Crystal, Symmetry, System, Functional, Remark, Result, expt.
B₃N₂As, R32, -, LDA, doubtful: it includes the strain energy of another functional's geometry, E_f -0.62 eV per atom, -
ZrSnS2Se2, C2/m, -, r²SCAN+D3(BJ), -, calculated HOMO-LUMO energy gap ΔE_HL 0.026 eV, -
PdAuIn2, P-3m1, -, HSE06, -, calculated bandgap energy 0.00 eV, -
K₂Hg₂SO₃Cl₄, P2₁/m, -, r2SCAN, -, lattice parameter a 9.613 Å; lattice constant b 5.998 Å; c-axis length 10.25 Å; angle β between the conventional lattice vectors a and c 110.6 deg, "a = 9.532, b = 5.959, c = 10.176 Å (on the paper's own axes)"
Hf₃Zr₂S₅Se₅, Cm, "atomically thin sheet, 1-layer", sX-LDA, -, E_vac − E_CBM 5.35 eV, -
(101)-oriented YAu₄Sn surface, P4/mmm, 13.5 Å thick layer, HSEsol, doubtful: it includes the strain energy of another functional's geometry, surface energy σ 1.18 J/m^2, -
Mg₂Cd₂Se₃Te, Cm, "point defect Va_Cd⁰ (next to 2 Se and 2 Te), 32-atom host supercell, chemical potentials taken from the elemental phases", MACE-MPA-0 (machine-learned potential), -, formation energy 1.66 eV, -
(112̄0)-oriented NaCrSe₂ surface, R3m, 9.3 Å thick layer, HSE03, -, calculated bandgap energy 0.57 eV, -
CaMnAsH, P4/nmm, "(100) surface, 5.7 Å film", mBEEF, -, mean density of states in a window of roughly ±0.2 eV centred on E_F 0.198 states/eV per atom; spin polarization P close to the Fermi level 2.21 %; largest on-site spin moment 3.421 Bohr magnetons, -
(100)-oriented IrCo₂Pt surface, P4/nmm, 7.4 Å thick layer, r2SCAN, doubtful, work function Φ 5.00 eV, -
CdZn₇S₆Te₂, P3m1, "point defect Znᵢ⁰, 48-atom host supercell, chemical potentials taken from the elemental phases", PBEsol, -, formation energy 2.20 eV, -
FeAlSi, I4mm, "Ni substituting for Al, 1 in 9", HSE06, -, mean density of states in a window of roughly ±0.4 eV centred on E_F 0.081 states/eV per atom; spin polarization P close to the Fermi level 61.09 %; M_tot per cell 8 Bohr magnetons; largest on-site spin moment 1.381 Bohr magnetons, -